## HfAl2 (space group Cmmm), (100) surface
r²SCAN results
work function Φ: 4.2 eV

## Ac$_{3}$CSn (110) (space group Pm$\bar{3}$m, #221)
r2SCAN+rVV10 results
work function Φ: 2.4 eV

## Ca$_{3}$Ge$_{5}$Lu$_{2}$ (001) (space group Pnma, #62)
r²SCAN results
work function Φ: 3.4 eV

## N$_{5}$Ta$_{4}$Ti (01$\bar{1}$5) (space group R$\bar{3}$m, #166)
r²SCAN results
work function Φ: 3.7 eV

## Ru$_{2}$TaZr (211) (space group Fm$\bar{3}$m, #225)
r²SCAN results
work function Φ: 3.8 eV

## Ti3Te2S4 (space group R-3m), (0001) surface
r2SCAN+rVV10 results
work function Φ: 5.8 eV

## BRuZr (10$\bar{1}$1) (space group P$\bar{6}$2m, #189)
r²SCAN results
work function Φ: 3.8 eV

## Re$_{3}$WZr$_{2}$ (20$\bar{2}$5) (space group R$\bar{3}$m, #166)
r²SCAN results
work function Φ: 3.8 eV

## Au$_{2}$BN$_{2}$PtTi$_{3}$ (0001) (space group P$\bar{3}$m1, #164)
r²SCAN results
work function Φ: 5.1 eV

## LaCdSb2 (space group P4/nmm), (111) surface
r2SCAN+rVV10 results
work function Φ: 3.9 eV

## B$_{3}$NiTi (010) (space group Cmcm, #63)
r²SCAN results
work function Φ: 5.0 eV

## N$_{3}$TaYb$_{2}$ (101) (space group C2/c, #15)
r²SCAN results
work function Φ: 3.1 eV

## cobalt disilicide (CoSi$_{2}$) (space group P4/mmm, #123), (001) surface plane
r²SCAN results
work function Φ: 5.6 eV
observed: CoSi2 (Fm-3m): work function = 4.77 eV (photoemission in ultrahigh vacuum)

## Fe$_{3}$Si$_{2}$Y (11$\bar{2}$1) (space group P6/mmm, #191)
r²SCAN results
work function Φ: 3.8 eV

## CN$_{4}$Ti$_{5}$ (10$\bar{1}$7) (space group R$\bar{3}$m, #166)
r²SCAN results
work function Φ: 2.9 eV

## Ag$_{2}$AuTi (110) (space group P4/nmm, #129)
r²SCAN results
work function Φ: 4.5 eV

## AlB$_{4}$Fe$_{4}$ (010) (space group Immm, #71)
r²SCAN results
work function Φ: 4.3 eV

## CuGeB6 (space group Cmce), (010) surface
r²SCAN results
work function Φ: 5.3 eV

## N$_{3}$SrZr$_{2}$ (01$\bar{1}$1) (space group P$\bar{3}$m1, #164)
r²SCAN results
work function Φ: 2.3 eV

## BeSiTi (10$\bar{1}$4) (space group P6$_{3}$/mmc, #194)
r²SCAN results
work function Φ: 4.6 eV

## P$_{4}$Sc$_{3}$Zr (201) (space group Cmmm, #65)
r²SCAN results
work function Φ: 3.9 eV

## zinc tin phosphide (ZnSnP$_{2}$) (space group R$\bar{3}$m, #166), (0001) surface plane
r2SCAN+rVV10 results
work function Φ: 5.7 eV

## hafnium diarsenide (HfAs$_{2}$) (space group Pnma, #62), (210) surface plane
r²SCAN results
work function Φ: 4.6 eV

## Ge$_{3}$LuSc$_{2}$ (113) (space group Cmcm, #63)
r²SCAN results
work function Φ: 4.1 eV

## B$_{3}$In$_{4}$Pd$_{20}$ (10$\bar{1}$1) (space group P$\bar{3}$m1, #164)
r²SCAN results
work function Φ: 4.8 eV

## Cr23C6-type B$_{6}$Fe$_{23}$ (111) (space group Fm$\bar{3}$m, #225)
r²SCAN results
work function Φ: 4.1 eV

## Cu$_{4}$Hf$_{3}$Sn$_{4}$ (110) (space group P$\bar{4}$3m, #215)
r²SCAN results
work function Φ: 4.3 eV

## BNi$_{4}$Tb (10$\bar{1}$1) (space group P6/mmm, #191), spin-paired calculation
r²SCAN results
work function Φ: 3.8 eV

## BRu$_{2}$ (10$\bar{1}$1) (space group P6$_{3}$/mmc, #194)
r²SCAN results
work function Φ: 5.0 eV

## NiSn$_{4}$ (01$\bar{1}$2) (space group P3$_{1}$21, #152), spin-paired calculation
r²SCAN results
work function Φ: 4.3 eV

## AlFeMnW (110) (space group F$\bar{4}$3m, #216), spin-paired calculation
r²SCAN results
work function Φ: 4.8 eV

## B$_{6}$Fe$_{22}$Ga (100) (space group Fm$\bar{3}$m, #225)
r²SCAN results
work function Φ: 4.3 eV